Computed values

PET-OMAD-S (machine-learned potential) run on rhombohedral Ag9Al5Cd in R3 finished: E_form = 0.0 eV/atom
PET-OMat-S (machine-learned potential) run on monoclinic Rb2Ag2HfTe4 in C2/m finished: E_form = -0.7 eV/atom
AM05 run on tetragonal Y2SeO6 in I-42m finished: E_form = -2.1 eV/atom
rVV10 run on W2N3Cl3 in Pm finished: E_form = -0.5 eV/atom
r²SCAN run on HfSeBr2 in R3m finished: E_form = -1.0 eV/atom
PBEsol run on monoclinic Pt2NiCo3 in C2/m finished: E_form = 0.0 eV/atom
r2SCAN+SOC run on CsRbCd2SbAs in Amm2 (remark: doubtful: it includes the strain energy of another functional's geometry) finished: E_form = -0.5 eV/atom
revTPSS run on tetragonal Hf3Cr2C2N3 in I4mm (remark: doubtful: it includes the strain energy of another functional's geometry) finished: E_form = -1.0 eV/atom
LDA run on rhombohedral Cr2ZnC in R-3m (remark: doubtful: it includes the strain energy of another functional's geometry) finished: E_form = 0.0 eV/atom
r2SCAN+D3(BJ) run on monoclinic NbSn2PtTe8 in P2/m finished: E_form = -0.2 eV/atom
rVV10 run on Co3CuSn4 in P3m1 (remark: doubtful: it relaxed to a cell whose proportions differ from the given one's by over 8%) finished: E_form = 0.3 eV/atom
LDA run on PtTi4Al5 in P4/m (remark: doubtful: it includes the strain energy of another functional's geometry) finished: E_form = -0.5 eV/atom
LDA run on monoclinic Ca2ScMoO6 in C2/m (remark: doubtful: it includes the strain energy of another functional's geometry) finished: E_form = -3.2 eV/atom
PET-OMat-S (machine-learned potential) run on orthorhombic PtRh5Al6 in Cmmm finished: E_form = -1.1 eV/atom
HSE06 run on monoclinic ordered In4SbAs0.5P1.5 in Pm finished: E_form = 0.0 eV/atom
revTPSS run on sulvanite Cu3VS4 finished: E_form = -0.5 eV/atom
RPA@r2SCAN run on orthorhombic ordered Mg0.5Cd0.5O in Pmmn finished: E_form = -2.1 eV/atom
r²SCAN run on cubic Mn3Ge in Pm-3n (remark: doubtful) finished: E_form = 0.0 eV/atom
HSE06 run on tetragonal InSe in I4/mmm (remark: doubtful: it includes the strain energy of another functional's geometry) finished: E_form = -0.5 eV/atom [experiment: InSe (R3m): formation enthalpy -118 kJ/mol, or -0.611 eV per atom (at 298 K)]
RPA@r2SCAN run on Ti4AuAsO2 in P-6m2 finished: E_form = -1.5 eV/atom
PBEsol run on rhombohedral Fe3RhSi4 in R3 finished: E_form = -0.7 eV/atom
r²SCAN run on cubic MgCr5Te8 in F-43m (remark: doubtful: it includes the strain energy of another functional's geometry) finished: E_form = -0.5 eV/atom
HSE06+D3(BJ) run on orthorhombic CdSnZn2O4 in Imm2 (remark: doubtful: it includes the strain energy of another functional's geometry) finished: E_form = -1.0 eV/atom
LDA run on monoclinic C26H16S2 in P2/c (remark: doubtful: it includes the strain energy of another functional's geometry) finished: E_form = 0.0 eV/atom
SevenNet-l3i5 (machine-learned potential) run on trigonal Li3LaAs2 in P-3m1 finished: E_form = -1.0 eV/atom
LDA run on trigonal PdCu3Au3In5 in P3m1 finished: E_form = -0.1 eV/atom
MACE-MPA-0 (machine-learned potential) run on tetragonal Rb2In2PbSn in P4mm finished: E_form = -0.2 eV/atom
PBEsol run on cubic MgO2 finished: E_form = -1.8 eV/atom [experiment: formation enthalpy -148.9 kcal/mol (298 K)]
PBEsol run on rhombohedral LuCr2AlO6 in R3 finished: E_form = -2.6 eV/atom
rSCAN run on orthorhombic BeZn3TeS3 in Imm2, ordered, space group Cm, 42% unlike pairs finished: E_form = -0.8 eV/atom
PBEsol run on Sc5PtAg4 in P4/mmm finished: E_form = -0.5 eV/atom
LDA run on rhombohedral BaCdZn2 in R3m (remark: doubtful: it includes the strain energy of another functional's geometry) finished: E_form = -0.1 eV/atom